First-principles data

- InTe (indium(II) telluride) [R3m]: PBE+D3(BJ) volume 35 Å³ per atom [lab value: InTe (Fm-3m): volume 29.22 Å³/atom (diffraction)]
- GeSi2N4 [Pm]: PET-OMat-S (machine-learned potential) volume 11 Å³ per atom